SnGeO4 [Immm] by DFT (PBE) → atomic volume 11 A^3/atom
TiZrCa2O6 [Fm-3m] by rigid-ion Morse (force field) → ω_max(Γ) of the simulation cell 994.8 1/cm
ZrHfSe2Te2 [P2/m], sheet, number of layers: 1 by optB88-vdW → energy of cleavage 0.4 J/m^2
zirconium mononitride [P6_3/mmc], (10-10) facet, 5.5 Å thick film by DFT (LDA) → γ_surf 2.5 J/m^2
strontium hydride bromide [P4/nmm], (100) facet, 10.5 Å thick film by HSE06@PBE → calculated band-gap energy 4.7 eV
AlB2P2As [Imm2], Si substitutional on Al, substitution level 1/5 by DFT (PBEsol) → a 3.408 Å, b lattice parameter 3.436 Å, c lattice constant 15.13 Å, average distance from the dopant site to its 4 nearest neighbors 2.296 Å, volumetric strain based on volume per atom -0.961 %
Hg3AuSO [Pmm2] by PBE+D3(BJ) → atomic volume 22 A^3/atom
SnGePAs [Cm], neutral Ge vacancy, cell size N_atoms = 36 by DFT (PBEsol) → density of states within about 0.4 eV of the Fermi energy 0.338 states/eV per atom
gallium antimonide [P3m1], Mg substitutional on Ga, substitution level 1/18 by DFT (r2SCAN) (remark: doubtful) → substitution energy E_sub 0.1 eV
A-type lutetia, (10-11) facet, 8.1 Å thick film by DFT (r2SCAN) → calculated band-gap energy 3.9 eV [experimental value: bulk Lu2O3 (cubic, Ia-3): band gap = 5.8 eV]
SnAl2SiO7 [Cm] by rigid-ion Morse (force field) → atomic volume 11 A^3/atom
ZrHfC2 [P4/mmm], (110) facet, 4.7 Å thick film by DFT (PBE) → γ_surf 1.7 J/m^2
Ti2PbBaO6 [Pmm2], neutral H interstitial defect, pure-element reservoirs, 30-atom supercell by DFT (PBE) (remark: doubtful: it includes the strain energy of another functional's geometry) → formation enthalpy 1.0 eV
Pb4SnSe5 [I4/mmm], (100) surface, 4.3 Å film by DFT (PBEsol) → conduction band minimum below the vacuum level 3.4 eV
InZnNiLu [F-43m] by DFT (PBEsol) → lowest zone-center optical phonon frequency (negative if imaginary) 104.5 1/cm
rhombohedral Sb [R-3m], neutral Sb vacancy, 32-atom cell by DFT (PBEsol) → average outward relaxation of the first-neighbor shell around the defect -0.197 Å, largest displacement of a host atom 0.203 Å
thallous oxide [R-3m], sheet, 4 layers thick by rVV10 → hole effective mass (harmonic mean over directions) 2.798 m₀
cotunnite-type CaH2 [Pnma], (010) surface, 5.4 Å film by HSE06@PBE → calculated band-gap energy 4.3 eV
MgTe3 [P-42_1m], (100) facet, 11.7 Å thick film by DFT (PBEsol) (remark: doubtful: the cells may differ in a second way, such as a distortion that only some of them made, so their differences needn't come from the stated change) → γ_surf 0.0 J/m^2
anti-K2NiF4-type Ca4As2O, (100) facet, 6.7 Å thick film by r²SCAN+rVV10 → γ_surf 1.2 J/m^2
HP3-silicon disulfide by DFT (PBEsol) → a 5.490 Å, c lattice constant 8.624 Å, mass density 2.357 g/cm3, average nearest-neighbor distance 2.144 Å, average distance from S to its 2 nearest neighbors 2.144 Å [experimental value: a = 5.42, c = 8.718 Å (X-ray diffraction); SiS2 (Ibam): density = 2020 kg/m³ (298 K)]
SnPdAg2 [P3m1], (11-20) facet, 4.6 Å thick film by DFT (PBEsol) → average nearest-neighbor distance 2.688 Å, distance between the top and bottom atomic planes of the slab 3.630 Å, shortest interatomic distance 2.630 Å
Al3Ru2 [I4/mmm] by DFT (PBE) (remark: doubtful: it includes the strain energy of another functional's geometry) → enthalpy of formation -0.7 eV per atom
V2TiWO8 [Pm] by DFT (PBEsol) → enthalpy of formation -2.5 eV per atom